Simulation summary

Formula; Symmetry; System; Method; Remark; Calculated energy band gap [eV]; measured
BiNaO2; C2/c; spin polarization neglected; PBE; -; 1.2; -
AgSH (silver(I) hydrosulfide); P2_12_12_1; -; HSE06; -; 2.3; -
O5TaV; Cmcm; -; r2SCAN; -; 2.7; -
I2NbSe2; C2/m; -; HSE06; -; 1.8; -
Cl2HLa; P6_3/mmc; -; HSE06; -; 5.8; -
Co2Ge4Li; R-3m; -; r2SCAN; -; 0.0; -
MgCN2 (magnesium carbodiimide); R-3m; -; HSE06; -; 5.1; -
AgVCl6; C2/c; -; HSE06; -; 1.5; -
Bi2GeTe4; R-3m; -; HSE06 with spin-orbit coupling; -; 0.0; band gap = 0.18 eV
BaF2; P21/m; -; HSE06; -; 8.1; BaF2 (Fm-3m): band gap = 10.5 eV
MgO4Pm2; Pbam; -; HSE06; 4f levels left out; 3.9; -
CuHMnNi6; F-43m; -; r2SCAN; -; 0.0; -
ScP3O9 (scandium metaphosphate); Cc; -; r2SCAN0; -; 8.7; -
Cr3Si2V3; R32; -; r2SCAN; -; 0.0; -
CsSbZn; P6_3/mmc; start: HSE06; GW (G0W0@HSE06); -; 1.4; -
BaZn(CO3)2; R-3; -; r2SCANh; -; 5.6; -
Sr2ZnWO6; P21/c; -; r2SCAN; -; 3.4; -
YBiO2I2; P4mm; -; HSE06; -; 2.6; -
AlInSb2; P-4m2; -; HSE06; -; 1.3; -
LaYS3 (lanthanum yttrium sulfide); Cmc2_1; -; HSE06; -; 1.6; LaYS3 (P21/m): band gap = 2.0 eV (at an unstated temperature)
CCl2Ti2; P-3m1; -; rev-vdW-DF2; -; 0.0; -
LaPS; Pnma; -; HSE06; -; 0.8; -
Na2Ca4Te2Se3; P-3m1; -; r2SCAN+rVV10; -; 2.2; -
Ba2O6ThTi; Fm-3m; -; HSE06; -; 4.4; -
AlCsO4Si; P6_3; -; r2SCAN+rVV10; -; 5.4; -
O6RbTaTe; Imma; -; HSE06; -; 4.1; -
OSeTi; Pmmn; -; DD-r2SCANH with spin-orbit coupling; -; 1.5; -
I10MgTl6; P-31c; -; HSE06; -; 1.7; -
T′-La2O4Pd; I4/mmm; -; HSE06; -; 0.6; -
anatase titanium(IV) oxide; I4_1/amd; -; r2SCANh; -; 3.4; band gap = 3.2 eV (anatase, bulk)
CdF5Rb3; P4/mmm; -; HSE06; -; 5.8; -
Cs2F6Nb; C2/m; -; r2SCAN; -; 0.8; -